Q: What does PBEsol give for SrIrCoB2 [I-4m2] (remark: without LO-TO splitting)?
A: The ω_max(Γ) is 679 cm⁻¹.

Q: What does PET-OMat-S (machine-learned potential) give for Sr₄GeS₅ [I4, no. 79] (remark: without LO-TO splitting)?
A: The ω_max(Γ) is 260 cm⁻¹.

Q: What does LDA give for YGaO3 [R32]?
A: The computed minimum direct band gap is 3.475 eV.

Task: estimate the r2SCAN result for MgCaAuAg [F4̄3m, no. 216].
Answer: heat of formation -0.47 eV per atom

Task: estimate the rVV10 result for Ti₃Se₂Te₄ [P3̄m1, no. 164].
Answer: bulk elastic modulus 36 GPa

Q: What does LAK give for WCo₂ [Cmcm, no. 63]?
A: The computed band gap is 0.00 eV.

Q: What does PBE0 give for MgWS₄ [P2/c, no. 13] (-4.5% biaxial (100) strain at constant perpendicular cell length)?
A: The computed minimum direct band gap is 1.207 eV.

Task: estimate the LDA result for CoSnPb [Ima2, no. 46].
Answer: electronic DOS in a window of about ±0.4 eV centered on the Fermi energy 0.668 states/eV per atom

Q: What does PET-OMAD-S (machine-learned potential) give for zinc-blende GaN [F-43m] (-1.2% biaxial strain in the (110) plane)?
A: The strain energy Es is 3.889 meV atom⁻¹ and the average in-plane stress (tensile positive) is -4.626 GPa.

Q: What does PBEsol give for TiWAl [I4mm, no. 107] (remark: without LO-TO splitting)?
A: The ω_max(Γ) is 341 cm⁻¹.

Task: estimate the r2SCAN result for TaVGa₂ [Amm2, no. 38] (+0.8% biaxial strain parallel to (001)).
Answer: lowest zone-center optical phonon frequency (negative if imaginary) 70.33 cm⁻¹

Q: What does B3PW91 give for In₃Al₂P₃As₂ [Imm2, no. 44]?
A: The computed band gap is 1.91 eV.

Q: What does r2SCAN give for CrPt₅ [P4/mmm, no. 123]?
A: The volume per atom is 15.0 Å3/atom.

Task: estimate the PBEsol result for TiPd₇ [Fm3̄m, no. 225].
Answer: bulk resistivity at room temperature 18.2 micro-ohm cm

Q: What does MACE-MPA-0 (machine-learned potential) give for Mn₃RuSn₈ [P422, no. 89]?
A: The bulk elastic modulus is 66 GPa.

Task: estimate the LDA result for BiSbO₃ [Pna2₁, no. 33] (remark: doubtful: it includes the strain energy of another functional's geometry).
Answer: enthalpy of mixing ΔH_mix from the Pccn end members Bi₂O₃ and Sb₂O₃ -10.24 meV atom⁻¹

Task: estimate the SOGGA result for LaRuSi₃ [Fmm2, no. 42].
Answer: electronic DOS in a window of about ±0.4 eV centered on the Fermi energy 0.378 states/eV per atom

Q: What does LDA give for cubic perovskite CaSnO3 [Pm-3m]?
A: The volume per atom is 12.6 Å3/atom.
Measurements on it find a volume of 10.97 Å³/atom (diffraction).

Task: estimate the HSE06 result for Ta₄SiC₂As [P6̄m2, no. 187].
Answer: volume per atom 13.9 Å3/atom

Q: What does PBEsol give for TaVPd10 [C2/m] (on the lattice of HfTaPd10)?
A: The lowest zone-center optical phonon frequency (negative if imaginary) is 67.20 cm⁻¹.

Task: estimate the HSE06 result for Ga₆PAs₄Sb [P3m1, no. 156].
Answer: computed minimum direct band gap 0.398 eV

Q: What does r2SCAN give for ZnCd₃Al₄As₄O₄ [P1, no. 1]?
A: The heat of formation is -1.11 eV per atom.

Q: What does LDA give for MgGa2SeSTe2 [P1]?
A: The volume per atom is 26.7 Å3/atom.

Q: What does HSE12 give for AuLi [Pmma, no. 51]?
A: The electronic DOS in a window of about ±0.4 eV centered on the Fermi energy is 0.183 states/eV per atom and the ω_max(Γ) of the simulation cell is 345.1 cm⁻¹.